Calculated properties

At the DFT-PBE level, ordered SnSi$_{2.5}$Ge$_{2.5}$C in R3m (-2% uniaxial strain along [0001]) shows an average transverse strain of 0.373 %.
According to DFT-PBE, BiInAu$_{3}$Ag in P-6m2 has a calculated band-gap energy of 0.00 eV.
According to PBE0, TiSiO$_{4}$ in Cmmm (+1% uniaxial strain along [001]) has a calculated smallest direct gap of 3.353 eV.
According to PBE+D3, ordered Al$_{0.25}$In$_{0.75}$Sb$_{0.25}$P$_{0.75}$ in R3m has an E$_{f}$ of -0.25 eV per atom.
According to WC, rhombohedral NbKO$_{3}$ in R3m (remark: doubtful) has a hole effective mass m$_{h}$* harmonically averaged over directions of 1.442 m0.
According to LDA (VWN), ordered MoSe$_{1.5}$Te$_{0.5}$ in P3m1 (-0.75% biaxial strain in the (0001) plane) has a hole effective mass m$_{h}$* harmonically averaged over directions of 1.313 m0.
According to DFT-PBE, NiPdSi in P-62m (+1% biaxial strain in the (11-20) plane) has a D(E) averaged from about 0.2 eV below to about 0.2 eV above E$_{F}$ of 0.253 states/eV per atom, a strain energy per atom of 1.856 meV atom⁻¹ and a mean biaxial stress (tension positive) of 2.158 GPa.
At the DFT-HSE06 level, AlYN$_{2}$ in R-3m shows a calculated smallest direct gap of 3.358 eV.
According to DFT-PBEsol, TaNb4N5 in Amm2 (+0.8% biaxial strain in the (001) plane) has a volume of 10.8 Å^3/atom.
At the DFT-PBEsol level, cubic ZrO$_{2}$ in Fm-3m shows a calculated smallest direct gap of 3.765 eV. When ZrO2 (monoclinic, P21/c) is measured, the smallest direct gap is 5.3 eV (electron energy loss spectroscopy).
At the HSE06@PBE level, Y3GaN4 in Cmmm (on the lattice of Y3InN4) shows a calculated band-gap energy of 1.77 eV.
According to DFT (LDA), TiHfZrSr$_{3}$O$_{9}$ in Amm2 has an a-axis length of 4.008 Å, a unit-cell edge length b of 5.666 Å, a c-axis length of 17.10 Å, a D$_{calc}$ of 6.197 g cm⁻³, a mean distance to the closest neighbouring atom of 2.101 Å and a shortest center-to-vertex distance in the Zr coordination polyhedron of 2.020 Å.
At the DFT (LDA) level, AuGaSb in P4/nmm shows a D$_{calc}$ of 9.482 g cm⁻³, a mean distance to the closest neighbouring atom of 2.632 Å, an a-axis length of 5.188 Å, a c-axis length of 5.055 Å and a mean distance between the gallium site and the 10 closest atoms of 3.145 Å.
According to PET-OMat-S (machine-learned potential), TiSi2-type TiGe$_{2}$ (-1.5% biaxial strain in the (001) plane) has a volume of 15.8 Å^3/atom. As measured, unstrained TiGe2 (Fddd) has a volume of 15.97 Å³/atom (diffraction).
At the RPBE+D3 level, a 2D sheet of BiSb$_{3}$Te$_{6}$ (+3% biaxial strain in its plane) shows a hole effective mass m$_{h}$* harmonically averaged over directions of 0.607 m0.
At the MACE-MPA-0 (machine-learned potential) level, VHf in R-3m shows an E$_{f}$ of 0.36 eV per atom.
According to DFT-PBE, LiIr6P4 in P-6m2 has a lowest zone-center optical phonon frequency (negative if imaginary) of -55.89 cm⁻¹.
At the DFT-PBEsol level, TaGe in F-43m (at 4 GPa) shows a D(E) averaged from about 0.2 eV below to about 0.2 eV above E$_{F}$ of 0.780 states/eV per atom and a Fermi velocity averaged over the Fermi surface of 4.003 10⁵ m/s.
At the DFT-PBEsol level, Zr2FeAu3 in R-3m (remark: doubtful) shows a D(E) averaged from about 0.2 eV below to about 0.2 eV above E$_{F}$ of 0.985 states/eV per atom.
At the DFT-PBEsol level, SnAl$_{3}$ in P6$_{3}$/mmc (on the lattice of Ti3Sn) shows a D(E) averaged from about 0.2 eV below to about 0.2 eV above E$_{F}$ of 0.441 states/eV per atom.
According to GW (G0W0 from LDA), Al$_{2}$InAs$_{3}$ in P3m1 has a calculated smallest direct gap of 1.382 eV.
According to DFT-PBEsol, TaO$_{2}$F in P4$_{2}$/mmc has a volume of 15.0 Å^3/atom.
According to DFT-PBE, ordered Hg$_{0.5}$Zn$_{0.5}$Se in R3m (+2.4% biaxial strain in the (11-20) plane) has an out-of-plane strain ε$_{⊥}$ for the (11-20) orientation of -2.001 %.
At the SevenNet-l3i5 (machine-learned potential) level, Cu3S2Se in P-6m2 shows a volume of 18.1 Å^3/atom.
According to DFT-PBE, Fe$_{2}$LaSrO$_{6}$ in P4/mmm (no spin) has a volume of 11.2 Å^3/atom.
At the HSE06@PBE level, ordered In$_{0.5}$Ga$_{0.5}$AlO$_{3}$ in R3 (-0.8% biaxial strain in the (0001) plane) shows a calculated band-gap energy of 4.59 eV.
According to DFT-r2SCAN, a 2D sheet of PtSe$_{2}$ (remark: without LO-TO splitting) has a highest optical phonon frequency at Γ of 231 cm⁻¹.
At the DFT-r2SCAN level, AuNaC$_{2}$N$_{2}$ in R-3 (at 5 GPa) (remark: doubtful) shows a hole effective mass m$_{h}$* harmonically averaged over directions of 0.193 m0.
At the DFT-PBEsol level, Ge$_{2}$SiN$_{4}$ in Pm (+1% biaxial strain in the (001) plane) shows a mean biaxial stress (tension positive) of 3.701 GPa.
According to GFN1-xTB (tight binding), Pt$_{7}$Li in Fm-3m (+1.6% uniaxial strain along [110]) has a strain energy per atom of 1.404 meV atom⁻¹ and a uniaxial stress (tension positive) of 1.280 GPa.
At the DFT (LDA) level, a 2D sheet of MoSe$_{2}$ (+2.4% uniaxial strain in its plane, at right angles to a shortest lattice vector, other dimensions held) shows a lowest zone-center optical phonon frequency (negative if imaginary) of 168.7 cm⁻¹.
According to DFT-PBEsol, ordered In$_{0.5}$Ga$_{0.5}$P$_{0.5}$Sb$_{0.5}$ in Pmm2 has a volume of 26.9 Å^3/atom.